scheelite-type NaTcO4: theory against experiment

Lattice constant a: calculated: PBEsol 5.328 Å | expt.: 5.339 Å (scheelite, X-ray diffraction); 5.295 Å (single crystal, 100 K, single-crystal X-ray diffraction)
Lattice constant c: calculated: PBEsol 11.62 Å | expt.: 11.87 Å (scheelite type); 11.747 Å (single crystal, 100 K, single-crystal X-ray diffraction)